## anatase-type tin(IV) oxide [I41/amd, No. 141]
DFT-PBEsol results
conduction-band effective mass: 0.21 m₀
lab value: SnO2 (P42/mnm): electron mass = 0.3 m_e (density-of-states)

## AlB5N6 [P-62m, No. 189]
revTPSS results
remark: doubtful
conduction-band effective mass: 1.01 m₀

## tetragonal zircon BiVO4 [I41/amd], +1.2% uniaxial strain along [110]
GLLB-SC results
conduction-band effective mass: 1.57 m₀

## GeSi4C5 [I-4m2]
DFT-PBEsol results
remark: doubtful
conduction-band effective mass: 0.30 m₀

## HfTiN2F2 [P-4m2, No. 115]
rVV10 results
conduction-band effective mass: 3.15 m₀

## BaCdN2C2S2Cl2 [Pm, No. 6]
DFT-PBEsol results
conduction-band effective mass: 0.71 m₀

## ScCu3In2O6 [C2/m, No. 12], under biaxial strain of -0.8% in the (001) plane
DFT-PBEsol results
conduction-band effective mass: 0.61 m₀

## wurtzite indium monophosphide [P63mc, No. 186]
WC results
conduction-band effective mass: 0.04 m₀
lab value: InP (P63mc): electron mass = 0.078 m_e (nanostructure, along c, magneto-photoluminescence up to 29 T)

## Br2Cl3F3 [Cm, No. 8]
DFT (LDA) results
remark: doubtful: it relaxed to a cell whose proportions differ from the given one's by over 8%
conduction-band effective mass: 0.94 m₀

## NaLiAl2O4 [C2/m, No. 12]
DFT-r2SCAN results
conduction-band effective mass: 0.45 m₀

## Ge4SSe3 [Pm, No. 6], +0.5% [001] uniaxial strain
rev-vdW-DF2 results
conduction-band effective mass: 0.24 m₀

## GaAl3N4 [P3m1, No. 156]
DFT-PBE results
conduction-band effective mass: 0.27 m₀

## CdZnP4 [F222, No. 22]
DFT-PBEsol results
conduction-band effective mass: 0.30 m₀

## GaAl2N3 [P3m1, No. 156], +3% [0001] uniaxial strain
DFT (LDA) results
conduction-band effective mass: 0.24 m₀

## Na2ZnO2 [Ibam, No. 72]
DFT (LDA) results
conduction-band effective mass: 0.29 m₀

## α-trisilicon tetranitride, +2.4% [11-20] uniaxial strain
GFN1-xTB (tight binding) results
conduction-band effective mass: 0.82 m₀
lab value: Si3N4 (amorphous): electron mass = 0.5 m_e (film, approximate value)

## Ge4SSe2Te [Pm, No. 6], under biaxial strain of +1% in the (001) plane
rev-vdW-DF2 results
conduction-band effective mass: 0.23 m₀

## Sr3CdF8 [Pm-3m, No. 221]
DFT (LDA) results
conduction-band effective mass: 0.56 m₀

## BaPbOS [R3m], +1% uniaxial strain along [0001]
DFT-PBE results
conduction-band effective mass: 0.29 m₀

## Li5Cl4Br [R-3m, No. 166]
DFT-PBEsol results
conduction-band effective mass: 0.45 m₀

## NaLiBi2O6 [R3, No. 146]
DFT-PBE results
conduction-band effective mass: 0.40 m₀

## W2S3Te [Pmc21, No. 26], -1.2% [100] uniaxial strain
r²SCAN+rVV10 results
remark: doubtful
conduction-band effective mass: 0.60 m₀

## dolomite-type MgB2SnO6
DFT-r2SCAN results
conduction-band effective mass: 0.68 m₀

## Al5P4As [Imm2, No. 44], -1% [100] uniaxial strain
WC results
remark: doubtful
conduction-band effective mass: 0.32 m₀

## CsLi3S2 [P-3m1, No. 164]
PW91 results
conduction-band effective mass: 0.44 m₀

## CsInBrF2 [Imm2, No. 44]
DFT-PBE results
remark: doubtful
conduction-band effective mass: 0.64 m₀

## Al3InN4 [Pm-3m, No. 221], -3% strain along the [110] axis, no transverse cell relaxation
SCAN results
conduction-band effective mass: 0.37 m₀

## LaLuY2O6 [Pm, No. 6], -3% strain along the [010] axis, no transverse cell relaxation
WC results
remark: doubtful
conduction-band effective mass: 0.93 m₀

## lithium iodide [Fm-3m, No. 225]
DFT-r2SCAN results
remark: doubtful
conduction-band effective mass: 0.56 m₀

## Na2PdC2 [P-3m1, No. 164]
GLLB-SC results
conduction-band effective mass: 0.31 m₀

## SiO2 [Pccn], +3% biaxial strain in the (100) plane, other dimensions held
DFT-r2SCAN results
conduction-band effective mass: 0.51 m₀
lab value: SiO2 (amorphous): electron mass = 0.5 m_e (film, tunnelling effective mass, thermally grown thin oxide, Fowler-Nordheim tunnelling)

## jadeite (NaAlSi2O6) [C2/c], +0.75% biaxial strain in the (001) plane
DFT-PBE results
conduction-band effective mass: 0.43 m₀